DFT results

Compound; Space group; System; measured; Method; Remark; Result
Ga8PAs6Sb; Pmm2; +2% biaxial strain in the (001) plane; -; PBEsol; doubtful: the gap is so narrow that the bands may be inverted; hole mass (harmonic mean over directions) 0.041 m_e
O3-sodium cobalt oxide; R-3m, #166; -; -; PBEsol; -; "shear modulus (Hill average) 93.14 GPa; Young's modulus (Hill average) 232.1 GPa; elastic constant C11 334.5 GPa; elastic constant C12 94.34 GPa; elastic constant C13 77.66 GPa"
Ti2NbN3; Immm; +1.5% biaxial strain in the (001) plane; -; SevenNet-l3i5 (machine-learned potential); -; "energy relative to the unstrained cell 6.452 meV/atom; mean in-plane stress, positive in tension 6.835 GPa"
AsSbSe2Te; R3m; -; -; PBE+D3(BJ); -; "density 6.229 g/cm³; mean distance to the nearest neighbour 2.780 Å; lattice constant a 3.984 Å; lattice constant c 28.06 Å; mean distance from the As site to its 6 nearest neighbours 2.811 Å"
Hg2Mg2S3Se; P3m1, #156; -; -; PET-OMAD-S (machine-learned potential); without LO-TO splitting; highest zone-center phonon 341 cm⁻¹
CsKF2 (cesium potassium fluoride); R-3m, #166; at the lattice parameters of CsAgF2; -; PW91; -; electron effective mass 0.44 electron masses
Mg6HgTe7; R3m; -; -; PET-OMAD-S (machine-learned potential); -; bulk modulus 40 GPa
MgZnO2 (magnesium zinc oxide); P3m1, #156; -; MgZnO2 (alloy, P63mc): band gap = 4.5 eV (film); r2SCAN; -; calculated smallest direct gap 2.031 eV
GeBiSbSe4; -; sheet; -; LDA; doubtful; ionization energy 5.94 eV
Ge2Sb2S5; P-3m1, #164; -; -; PBE; -; hole mass (harmonic mean over directions) 0.361 m_e
defect chalcopyrite cadmium gallium selenide; -; -; volume = 25.28 Å³/atom (diffraction); MACE-MPA-0 (machine-learned potential); -; volume 27.3 Å³ per atom
Na3LiCl4 (sodium lithium chloride); P-43m, #215; -; -; PET-OMAD-S (machine-learned potential); -; volume 26.8 Å³ per atom
Sc4AlGaN6; P4/nmm; -0.75% biaxial strain in the (100) plane; -; PET-OMAD-S (machine-learned potential); -; volume 10.4 Å³ per atom
NiZr; Pm-3m; -; NiZr (Cmcm): formation enthalpy = -97.1 kJ/mol, or -0.503 eV/atom (powder, calorimetry); PBE; -; formation energy -0.37 eV per atom
InAlO3 (indium aluminum oxide); Cm, #8; under biaxial strain of -0.8% in the (010) plane; -; PBEsol; -; electron effective mass 0.26 electron masses
SrCu2N2 (strontium copper nitride); P2/m, #10; under biaxial strain of -0.75% in the (010) plane; -; SevenNet-0 (machine-learned potential); -; "energy relative to the unstrained cell 0.856 meV/atom; mean in-plane stress, positive in tension -1.297 GPa"